Simulation summary

1. α-germanium selenide in Pnma, two-dimensional crystal, 2 layers: rev-vdW-DF2 electron affinity 3.73 eV [measured: GeSe (Pnma): electron affinity = 4.27 eV (ionisation energy less the band gap)]